crystal; symmetry; case; observed; functional; result
orthorhombic CdMg2ZnO4; Amm2, #38; (001) plane strained biaxially by +2.4%; -; AM05; calculated minimum vertical band gap 1.568 eV
simple cubic elemental tin; -; -; Sn (I41/amd): volume 27.06 Å³/atom (298 K, diffraction); MACE-MPA-0 (machine-learned potential); volume per atom 29 Å³ per atom